Simulation summary

crystal, symmetry, theory, λ, expt.
orthorhombic SrPdIn, Pnma, linear response in r2SCAN, 0.30, -
orthorhombic RuB2, -, linear response in r2SCAN, 0.39, "electron–phonon coupling constant = 0.37 (polycrystal, by McMillan's formula, McMillan formula)"
orthorhombic Y3Se4, Cmmm, linear response in r2SCAN, 0.25, -
cubic Zr3TaC4, Pm-3m, linear response in r2SCAN, 0.48, -
tetragonal Y2Sc2O, P4/mmm, linear response in r2SCAN, 0.55, -
tetragonal Hf4ZrC5, I4/m, linear response in r2SCAN, 0.19, -
monoclinic Ti2V3C5, C2/m, linear response in PBEsol, 0.62, -
orthorhombic La3As2Se, Immm, linear response in r2SCAN, 0.21, -